angelellite (Fe$_{4}$O$_{3}$(AsO$_{4}$)$_{2}$) by r²SCANh -> max. atomic moment 3.94 Bohr magnetons, μ_0M_s 0.00 T, energy of the lowest non-ferromagnetic order relative to the ferromagnetic state -151 meV per magnetic atom [experimental value: ordered moment = 4.37 μB (for Fe, neutron powder diffraction)]
Ba$_{2}$Ti$_{6}$O$_{13}$ (#12) by r²SCAN -> calculated direct band gap 0.30 eV, calculated band gap including spin-orbit coupling 0.12 eV
La$_{4}$Zn$_{2}$O (#139) by r²SCAN -> average volume per atom 27.0 Å³ per atom
MnV$_{2}$O$_{5}$ (#63) by HSE06 -> formation energy -2.50 eV atom⁻¹
Ba$_{3}$PdIn$_{2}$ (#62), (1 0 2) facet by r²SCAN -> workfunction 2.49 eV
TmCoGa3 (Pnma), (001) surface by r²SCAN -> workfunction 3.20 eV
NiAs-type FeSb (P63/mmc), double counting: fixed, kelvin: 600 by r²SCAN+DMFT at 600 K with a fixed double counting, paramagnetic -> charge gap of the paramagnetic DMFT solution 0.0 eV
Cu2NiSiO5 (C2/c) by r²SCAN+U -> average volume per atom 10.5 Å³ per atom